Simulation summary

At the r2SCAN+rVV10 level, a sheet of ScBiSb2Se3Te3 (Pm) (2 layers) shows a calculated smallest direct gap of 0.670 eV. At the HSE06@PBE level, the (001) surface of SiGe (C2/c) (5.6 Å film, hydrogen-capped) shows a calculated smallest direct gap of 2.837 eV. According to PBE0@PBE, a (10-10)-oriented surface of 6H-zinc monosulfide (t_film = 4.4 Å) has a calculated smallest direct gap of 2.513 eV. Experimentally, bulk ZnS (6H, P63mc) has a band gap of 3.84 eV. According to SCAN, the (001) surface of CsI3 (Pnma) (15.7 Å film) has a calculated smallest direct gap of 2.181 eV. Experimentally, bulk CsI3 (Pnma) has a band gap of 1.79 eV (single crystal). According to DFT-r2SCAN, a (11-20)-oriented surface of ScInAl2N4 (P3m1) (t_film = 5.0 Å) has a calculated smallest direct gap of 1.605 eV. According to PBE+D3(BJ), a sheet of bismuth tellurium iodide (BiTeI) (P3m1) (2 ML) has a calculated smallest direct gap of 1.386 eV. In the lab, bulk BiTeI (P-3m1) shows a band gap of 0.38 eV. At the DFT-PBE level, the (100) surface of MgZnF4 (Cmmm) (10.1 Å film) shows a calculated smallest direct gap of 4.333 eV. At the HSE06@PBE level, a (11-20)-oriented surface of PbSbAsO6 (P312) (t_film = 10.4 Å) shows a calculated smallest direct gap of 3.879 eV. At the DFT (LDA) level, MgZn2O3 (C2/m) shows a calculated smallest direct gap of 2.418 eV. Measurements on MgZn2O3 (alloy, P63mc) find a band gap of 3.99 eV (film, optical transmission). According to DFT-r2SCAN, a (11-20)-oriented surface of CdHgSSe (P3m1) (t_film = 8.5 Å) has a calculated smallest direct gap of 1.540 eV. At the HSE06@PBE level, a (001)-oriented surface of ordered Hf0.5Zr0.5O2 (P2_1) (t_film = 5.2 Å) shows a calculated smallest direct gap of 4.580 eV. At the SCAN level, a (100)-oriented surface of Ge2Si (Pmn2_1) (film thickness: 7.8 Å, termination: H) shows a calculated smallest direct gap of 1.423 eV. According to DFT-r2SCAN, a (11-20)-oriented surface of Al4PAs2Sb (R3m) (t_film = 10.2 Å) has a calculated smallest direct gap of 1.062 eV. At the DFT-HSE06 level, a (100)-oriented surface of AgCuIn2S4 (I-4) (t_film = 11.2 Å) shows a calculated smallest direct gap of 1.900 eV. At the HSE06@PBE level, beta-NaFeO2-type magnesium silicon nitride shows a calculated smallest direct gap of 5.950 eV. When MgSiN2 (Pna21) is measured, the smallest direct gap is 6.35 eV (film, optical transmittance). At the DFT (LDA) level, the (001) surface of CdAs (Pbca) (8.2 Å film) shows a calculated smallest direct gap of 0.759 eV. According to HSE03, the (11-20) surface of Be3CdS3Se (R3m) (9.0 Å film) has a calculated smallest direct gap of 2.813 eV. According to DFT-HSE06, a (11-20)-oriented surface of MgZrN2 (R-3m) (t_film = 9.7 Å) has a calculated smallest direct gap of 2.452 eV. At the DFT-HSE06 level, alpha-stannous selenide (Pnma) shows a calculated smallest direct gap of 1.208 eV. When it is measured, the smallest direct gap is 1.07 eV (orthorhombic (GeS-type, Pnma), single crystal, 20 K, photoreflectance). At the DFT (LDA) level, a (100)-oriented surface of BCT-zinc monoxide (t_film = 8.3 Å) shows a calculated smallest direct gap of 1.162 eV. Experimentally, bulk ZnO (wurtzite, P63mc) has a band gap of 3.38 eV. At the HSE06@PBE level, a (010)-oriented surface of Ge4SSeTe2 (Cm) (t_film = 8.0 Å) shows a calculated smallest direct gap of 1.177 eV. At the DFT-HSE06 level, a (001) film of SnO2 (about 8 Å thick) shows a calculated smallest direct gap of 1.995 eV. According to PBE0@PBE, a (110)-oriented surface of hafnon (hafnium(IV) silicate) (t_film = 9.3 Å) has a calculated smallest direct gap of 7.060 eV. According to GLLB-SC, CaCdF4 (R-3m) has a calculated smallest direct gap of 8.300 eV. According to HSE06@PBE, a sheet of WMoS2Se2 (Cm) (3 ML) has a calculated smallest direct gap of 0.983 eV. When WMoS2Se2 (alloy, P63/mmc) is measured, the optical gap is 1.74 eV (nanostructure, UV-Vis absorbance). According to DFT-PBE, the (11-20) surface of AlYO3 (P3m1) (5.0 Å film) has a calculated smallest direct gap of 3.608 eV. At the DFT-PBE level, a sheet of orthorhombic germanium(II) sulfide (Pnma) (2 ML) shows a calculated smallest direct gap of 1.544 eV. When bulk GeS (Pnma) is measured, the smallest direct gap is 1.59 eV (single crystal, 295 K, photoreflectance). At the HSE06@PBE level, zinc-blende aluminium arsenide (F-43m) shows a calculated smallest direct gap of 2.756 eV. Experiment gives it a smallest direct gap of 3.14 eV (zincblende, 300 K, transmission). According to HSE06@PBE, silicon(IV) oxide (SiO2) (R32) has a calculated smallest direct gap of 7.384 eV. In the lab, SiO2 (P42/mnm) shows an optical gap of 8.75 eV (single crystal, 290 K, optical absorption threshold). At the PBE0@PBE level, a (110) film of gallium(III) antimonide (GaSb) (~11 Å thick, outermost Sb replaced by P) shows a calculated smallest direct gap of 1.300 eV. According to DFT-PBE, a (11-20)-oriented surface of HfZr2S6 (P-3m1) (t_film = 9.4 Å) has a calculated smallest direct gap of 0.576 eV. At the HSE06@PBE level, a (0001)-oriented surface of corundum-type diindium trioxide (t_film = 9.8 Å) shows a calculated smallest direct gap of 2.642 eV. Experiment gives bulk In2O3 (cubic, Ia-3) a band gap of 2.8 eV.